DFT results

LDA predicts that NbSi$_{8}$V$_{2}$W in Pmmm has a mean density of states in a window of roughly ±0.4 eV centred on E$_{F}$ of 0.343 states/eV per atom.
PW91+SOC predicts that CGeSn$_{2}$ in P$\bar{4}$m2 (pressure: 1.5 GPa) has a total DOS at the Fermi energy of 0.112 states/eV per atom.
PET-OMat-S (machine-learned potential) predicts that parascandolaite (F$_{3}$KMg) has a V/N of 13.3 A^3/atom. Measurements on it find a volume of 12.70 Å³/atom (diffraction).
LDA predicts that Ge$_{3}$Si in P3m1 ((0001) plane strained biaxially by -0.75%) has a V/N of 20.9 A^3/atom.
PBEsol gives Ga$_{2}$N$_{4}$ScY in Pm a ρ$_{calc}$ of 5.084 g/cc, an average nearest-neighbor distance ⟨d$_{NN}$⟩ of 1.998 Å, an a-axis length of 5.157 Å, a b of 3.422 Å, a c-axis lattice parameter of 6.095 Å and an angle β between the conventional lattice vectors a and c of 90.19 deg.
PBE+D3(BJ) predicts that AlLuO$_{3}$ in R3c has a V/N of 10.2 A^3/atom.
PBE gives Cr3CP in Cmcm a formation energy from the elements of -0.27 eV/atom.
GFN1-xTB (tight binding) predicts that MoSe$_{4}$W in Pmma ((100) plane strained biaxially by +1%) has an E(ε) − E(0) of 2.134 meV atom⁻¹ and a mean in-plane stress σ$_{∥}$ (positive = tensile) of 1.739 GPa.
EAM (force field) gives AgAl in Pm (-1.5% biaxial strain in the (001) plane) an E(ε) − E(0) of 2.508 meV atom⁻¹ and a mean in-plane stress σ$_{∥}$ (positive = tensile) of -1.634 GPa.
HSE06@PBE predicts that BiGe$_{2}$NaP$_{4}$ in I$\bar{4}$ has a theoretical energy gap of 0.44 eV.
PBEsol predicts that Ge$_{2}$NiPd in P2$_{1}$/m has a mean density of states in a window of roughly ±0.2 eV centred on E$_{F}$ of 0.330 states/eV per atom.
r2SCAN gives In₂GaAlSb₄ in Pmm2, No. 25 (+3% axial strain in the [010] direction) an a-axis length of 4.489 Å, a b of 9.253 Å, a c-axis lattice parameter of 6.267 Å, a ρ$_{calc}$ of 5.188 g/cc, an average nearest-neighbor distance ⟨d$_{NN}$⟩ of 2.729 Å and a shortest Al–neighbor distance in the first coordination shell of 2.694 Å.
PBE predicts that GaIn$_{3}$PSb$_{3}$ in Pmm2 (uniaxial [001] strain of +1.2%) has an a-axis length of 4.470 Å, a b of 4.501 Å, a c-axis lattice parameter of 12.86 Å, a ρ$_{calc}$ of 5.201 g/cc, an average nearest-neighbor distance ⟨d$_{NN}$⟩ of 2.726 Å and a shortest In–neighbor distance in the first coordination shell of 2.657 Å.
LDA (VWN) gives NbVN2 in Pmm2 a mean density of states in a window of roughly ±0.2 eV centred on E$_{F}$ of 0.143 states/eV per atom.
PBE gives rutile O$_{2}$Sn (uniaxial [100] strain of -1.5%) an E(ε) − E(0) of 0.749 meV atom⁻¹ and a σ (uniaxial, tension positive) of -1.356 GPa.
SevenNet-0 (machine-learned potential) gives a sheet of PbGeCTe (+1% biaxial strain in its plane) an E(ε) − E(0) of 2.328 meV atom⁻¹ and an avg. in-plane σ$_{2D}$ (tension > 0) of 1.517 N/m.
PBEsol predicts that CoPdSe$_{2}$Te$_{2}$ in P2/m has a ρ$_{calc}$ of 7.776 g/cc, an average nearest-neighbor distance ⟨d$_{NN}$⟩ of 2.440 Å, an a-axis length of 5.165 Å, a b of 3.571 Å, a c-axis lattice parameter of 6.696 Å and an angle β between the conventional lattice vectors a and c of 90.03 deg.
PBE0@PBE gives quartz-type BO$_{4}$P in P3$_{1}$21 a theoretical energy gap of 10.30 eV.
PBEsol+U gives Mg3Zn3S5Se in P3m1 a hole effective mass (harmonic mean over directions) of 0.450 mₑ.
WC predicts that CdMgSSe in P3m1 has a formation energy from the elements of -0.95 eV/atom.
LDA gives HfInZr in Ima2 a mean density of states in a window of roughly ±0.2 eV centred on E$_{F}$ of 0.897 states/eV per atom.
EAM (force field) predicts that AlCo$_{6}$Mo in P$\bar{6}$m2 ((11$\bar{2}$0) plane strained biaxially by -1.6%) has an E(ε) − E(0) of 2.409 meV atom⁻¹ and a mean in-plane stress σ$_{∥}$ (positive = tensile) of -1.812 GPa.
LDA gives Ge2VSbTe5 in P3m1 (-0.5% uniaxial strain along [11-20]) a mean density of states in a window of roughly ±0.2 eV centred on E$_{F}$ of 0.449 states/eV per atom, a spin polarization around the Fermi energy of 91.38 % and a largest on-site spin moment of 2.605 Bohr magnetons.
HSE06@PBE gives CdS in P6$_{3}$mc (keeping the CdSe lattice) a theoretical direct band gap of 1.601 eV. Measurements on unstrained CdS (P63mc) find a band gap of 2.4 eV (295 K).
LDA+U gives MnPSe$_{3}$ in C2/m an effective mass of electrons of 0.48 mₑ.
PET-OMat-S (machine-learned potential) predicts that C$_{2}$HfSi in R3m has a V/N of 13.3 A^3/atom.
PBEsol gives ThRu3Si2 in P6/mmm (+1% biaxial strain in the (11-20) plane) a V/N of 16.3 A^3/atom.
PBEsol predicts that YSc4InN6 in Cm (+3.6% shear strain between [010] and [001]) (remark: without LO-TO splitting) has a highest-frequency Γ mode without LO–TO splitting of 640 cm^-1.
PW91 predicts that Mo$_{3}$N$_{4}$W in P$\bar{3}$m1 ((0001) plane strained biaxially by +3%) has a mean density of states in a window of roughly ±0.2 eV centred on E$_{F}$ of 0.422 states/eV per atom.
rev-vdW-DF2 predicts that BrPW$_{4}$ in P4mm has a ρ$_{calc}$ of 13.29 g/cc, an average nearest-neighbor distance ⟨d$_{NN}$⟩ of 2.688 Å, an a-axis length of 3.176 Å, a c-axis lattice parameter of 10.48 Å and a mean distance d$_{avg}$ of the 13 nearest atoms from the Br site of 3.242 Å.
PBE predicts that AlMoTaW in F$\bar{4}$3m has a V/N of 16.3 A^3/atom.
rev-vdW-DF2 predicts that Br$_{2}$Cl$_{2}$GaIn in C2/m ((100) in-plane biaxial strain of +2%, no out-of-plane cell relaxation) has an average nearest-neighbor distance ⟨d$_{NN}$⟩ of 2.618 Å, a shortest In–neighbor distance in the first coordination shell of 3.293 Å and a first-shell In bond distance (max.) of 3.776 Å.